DFT results

Task: estimate the vdW-DF2 result for orthorhombic V2TiWS8 (vanadium titanium tungsten sulfide) (Pmm2).
Answer: atomic volume 20.1 Å³ per atom

Task: estimate the PBEsol result for monoclinic Fe2P2O7 (C2/m).
Answer: atomic volume 10.9 Å³ per atom
As measured, Fe2P2O7 (P21/c) has a volume of 11.11 Å³/atom (298 K, diffraction).

Q: What does HSE06 give for tetragonal LiBO2?
A: The calculated E_gap is 9.21 eV.
In experiments on LiBO2 (P21/c), the optical gap is 7.56 eV (vacuum-UV transmission cutoff).

Task: estimate the r²SCAN result for tetragonal FeIrSi2 (iron iridium silicide) (P4/mmm).
Answer: atomic volume 11.8 Å³ per atom